DFT results

We ran PET-MAD-S 1.6 (machine-learned potential) on In₂AlPSb₂ in C2/m (under 4 GPa) and found that its volume is 23.7 Å³ per atom.
When ScGe₂SbTe₅ in P3m1 (-2.4% biaxial strain parallel to (0001)) is calculated with LDA, the volume is 26.4 Å³ per atom.
When InGa3Se2S2 in P3m1 (-3% uniaxial strain along [1-100]) is calculated with r2SCAN+D4, the volume is 24.0 Å³ per atom.
We ran PBE on Li₂TaVO₆ in R3 and found that its volume is 10.3 Å³ per atom.
When Zr₂TiMoSe₈ in P2/m (uniaxial strain ∥ [010]: -3%) is calculated with PBE+D3(BJ), the volume is 21.4 Å³ per atom.
When TaSTe in R3m is calculated with r2SCAN+rVV10, the volume is 23.2 Å³ per atom.
We ran r2SCAN+rVV10 on Ga₂SSe₂ in P3m1 (under 3 GPa) and found that its volume is 19.8 Å³ per atom.
We ran r²SCAN on wolframite-type nickel tungstate (ferromagnetic configuration) and found that its volume is 10.6 Å³ per atom. In experiments on NiWO4 (P2/c), the volume is 10.65 Å³/atom (diffraction).
When Cd₄N₆ICl in C2 is calculated with PBE, the volume is 15.5 Å³ per atom.
When Li₂MnO₂ in Immm is calculated with MACE-MPA-0 (machine-learned potential) (remark: not the ground state; doubtful: it relaxed to a cell whose proportions differ from the given one's by over 8%), the volume is 10.9 Å³ per atom. In experiments on Li2MnO2 (P-3m1), the volume is 9.38 Å³/atom (diffraction).
When B1 calcium sulfide is calculated with optB88-vdW, the volume is 23.1 Å³ per atom. Experimentally, it has a volume of 23.03 Å³/atom (diffraction).
When D022 NbPd₃ (+1.2% biaxial strain parallel to (100)) is calculated with PET-OMat-S (machine-learned potential), the volume is 15.8 Å³ per atom. As measured, unstrained NbPd3 (I4/mmm) has a volume of 15.01 Å³/atom (diffraction).